formula  symmetry  system  functional  remark  result  experiment
Au2 Cs3 Rb1 Sb2  Pm, #6  -  r2SCAN+SOC  -  me* 0.59 m_e  -
orthorhombic Sb2Se3  Pnma  -  rVV10  -  average volume per atom 28.9 Å³/atom  volume 26.92 Å³/atom (diffraction)
ZrAuGa2  P4/mmm  -  HSE06  -  average DOS within approximately ±0.2 eV of the Fermi level 0.274 states/eV per atom; mean Fermi velocity ⟨vF⟩ 8.202 10⁵ m/s; polycrystalline shear modulus in the Voigt-Reuss-Hill approximation 55.22 GPa; Hill-averaged Young's modulus 144.2 GPa; elastic stiffness c11 182.4 GPa; elastic stiffness c12 109.4 GPa  -
La5 O12 Sc2 Y1  P1, #1  -  r2SCAN  -  formation energy from the elements -3.74 eV per atom  -
β-molybdenum diboride  R3̄m, #166  -  HSE06  -  formation energy from the elements -0.47 eV per atom  MoB2 (hexagonal, P6/mmm): formation enthalpy -96.2 kJ/mol (298 K)
Ag2 Cd1 Pb1 S2 Se2  Fmm2, #42  -  r2SCAN  -  unit-cell parameter a 8.318 Å; b-axis lattice constant 8.535 Å; lattice constant c 12.17 Å; density 5.822 g/cm^3; nearest-neighbor distance averaged over all atoms 2.564 Å  -
Ga1 O1 Y3  Pm3̄m, #221  -  optB86b-vdW  -  formation energy from the elements -1.55 eV per atom  -
alpha-plumbic oxide  Pbcn, #60  +0.5% uniaxial strain along [100]  r2SCAN  -  lowest zone-centre optic mode frequency (negative when imaginary) 82.22 1/cm  -
ordered AlAs₀.₈Sb₀.₂  I4̄, #82  +1.6% uniaxial strain along [001], other dimensions held  PBEsol  -  theoretical lowest direct bandgap 1.570 eV  -
HfTiSn2  P4/mmm  on the lattice of HfTiAl2  r2SCAN  -  average DOS within approximately ±0.2 eV of the Fermi level 0.454 states/eV per atom; mean Fermi velocity ⟨vF⟩ 5.411 10⁵ m/s; directionally averaged bare plasma frequency 5.541 eV; intraband plasma energy for polarisation parallel to the basal plane 5.622 eV; ħω_p,c 5.376 eV; bulk resistivity × MFP, directional mean 11.77 10⁻¹⁶ Ω m²  -
ordered CaS₀.₂Se₀.₈  Immm, #71  -  PET-OMat-S (machine-learned potential)  -  formation energy from the elements -2.04 eV per atom  -
Hf2 Mg1 N1  Cmcm, #63  on the lattice of Hf2ZnN  PET-OMat-S (machine-learned potential)  -  lowest zone-centre optic mode frequency (negative when imaginary) 93.21 1/cm  -
N1 Ta1 W1  P31m, #157  -  PBEsol  -  elastic stiffness c33 455.3 GPa; elastic stiffness c44 182.0 GPa; Poisson's ratio (Hill) 0.305; polycrystalline longitudinal sound velocity 5.590 km s⁻¹; transverse elastic wave velocity in the polycrystal 2.958 km s⁻¹; Debye temperature ΘD from the average sound velocity 423.0 K  -
Ag1 N2 Pd1  R3̄m, #166  -  PBEsol  -  bulk resistivity × MFP, directional mean 9.294 10⁻¹⁶ Ω m²; resistivity–mean free path product in the basal plane 8.919 10⁻¹⁶ Ω m²; ρλ along the c-axis 10.15 10⁻¹⁶ Ω m²; Poisson's ratio (Hill) 0.399; polycrystalline longitudinal sound velocity 5.290 km s⁻¹; transverse elastic wave velocity in the polycrystal 2.166 km s⁻¹  -
CsAlH₄ (caesium aluminium hydride)  F4̄3m, #216  -  PBEsol  -  me* 0.69 m_e  -
LiCu3SSe  P3m1  -  HSE06  -  me* 0.32 m_e  -
Ag5 Zr1  Cmmm, #65  -  vdW-DF3-opt2  -  average volume per atom 18.1 Å³/atom  -
Cu3 Ru1  Pm3̄m, #221  -  PBEsol  doubtful  average DOS within approximately ±0.2 eV of the Fermi level 0.940 states/eV per atom; mean Fermi velocity ⟨vF⟩ 2.667 10⁵ m/s  -
HgCu2Bi  Pmmn  -  r2SCAN  -  average volume per atom 19.7 Å³/atom  -
TiNiZnIn  F-43m  -  PBEsol  without LO-TO splitting  highest-frequency Γ mode without LO–TO splitting 224 1/cm  -
As3 K1 Mg4  P4/mmm, #123  -  r2SCAN  -  directionally averaged hole effective mass (harmonic mean) 0.654 m_e  -
Rb2SO2F4  I4/mmm  -  r2SCAN  -  static k value 5.5  -
rucklidgeite (PbBi₂Te₄)  -  -  r2SCAN+rVV10  -  density 7.745 g/cm^3; nearest-neighbor distance averaged over all atoms 3.131 Å; unit-cell parameter a 4.442 Å; lattice constant c 42.75 Å; mean Bi-site bond distance (CN = 6) 3.165 Å  density 7.93 g/cm³ (trigonal, X-ray density), a = 4.438, c = 41.775 Å (powder X-ray diffraction)
B1 I1 Mg2 N2  C2/c, #15  -  MACE-MPA-0 (machine-learned potential)  -  lowest zone-centre optic mode frequency (negative when imaginary) 49.78 1/cm  -